In the lab, undoped CaSnO3 (R-3) shows a band gap of 4.4 eV (powder, optical absorption). HSE06 predicts that a Sc-for-Sn substitution (Sc_Sn) in ilmenite-type CaSnO3 (site fraction 1/8) has a calculated widest gap near the Fermi level of 4.297 eV, a calculated gap between filled and empty levels of 0.429 eV, a net spin moment of the cell of 1 μB and a largest spin moment on one atom of 0.210 μB.
PBEsol predicts that a hexagonal RuCo2Ni(11-20) slab (P-6m2, #187) (7.7 Å thick film) has a net magnetic moment of 1.01 μB/atom.
r2SCAN predicts that a Lu-for-Y substitution (Lu_Y) (15-fold site) in Mn5Si3-type Y5Si3 (site fraction 1/20) has a substitution energy of 0.14 eV.
HISS predicts that neutral interstitial C (C_i) in monoclinic HfZrCoSi2 (C2/m, #12) (supercell of 30 atoms) has a density of states within about 0.4 eV of the Fermi level of 0.332 states/eV per atom.
vdW-DF3-opt1 predicts that a tetragonal NaBeP(100) slab (P4/nmm, #129) (11.2 Å thick film) has an electron affinity of 2.53 eV.
PBEsol predicts that Ru substituting for Si in HfSiO4 (I41/amd) (1 in 8) (remark: doubtful: two programs disagree under PBEsol) has a net spin moment of the cell of 2 μB and a largest spin moment on one atom of 0.986 μB.
LDA predicts that Fe5Co3Pt8 (Pm) has a density of states within about 0.4 eV of the Fermi level of 0.960 states/eV per atom, a spin polarisation near the Fermi level of -40.88 % and a largest spin moment on one atom of 2.954 μB.
HSE06 predicts that Zr8N3O2 (C2/m) has a calculated band gap of 0.00 eV.
r2SCAN gives Fe2CoNi3 (P-3m1) a net magnetic moment of 1.59 μB/atom.
PBEsol gives a neutral Te antisite on the S site (Te_S) (next to 1 Sn and 2 Te) in a sheet of SnTeS4 (supercell of 36 atoms) (remark: doubtful) an electron affinity of 5.21 eV.
optPBE-vdW predicts that hexagonal CsNiBr3 (P63/mmc, #194) has a net magnetic moment of 0.40 μB/atom.
Experimentally, PbO2 (P42/mnm) has an optical gap of 1.7 eV (β). HISS predicts that beta-PbO2 (P42/mnm) has a calculated widest gap near the Fermi level of 1.234 eV and a calculated gap between filled and empty levels of 1.234 eV.
Measurements on TiAgF6 (P-1) find a = 5.16, b = 5.161, c = 5.675 Å (powder, on the paper's own axes). r2SCAN gives triclinic TiAgF6 (P-1, #2) a lattice constant a of 5.070 Å, a lattice constant b of 5.198 Å and a lattice constant c of 5.502 Å.
r2SCAN predicts that a neutral vacant O site (Va_O) (5-fold site) in orthorhombic Ca2PtO4 (Cmmm, #65) (28-atom simulation cell, with respect to the elemental phases) has a formation energy of 3.78 eV.
MACE-MPA-0+D3(BJ) (machine-learned potential) predicts that a neutral Ba interstitial in BaGa (R-3m) (28-atom cell, Ba-rich) has a formation energy of 1.31 eV.
HSE06 predicts that a two-dimensional crystal of triclinic BiSb2GaTe6 (P1, #1) (1L nanosheet) has a calculated smallest direct gap of 1.415 eV.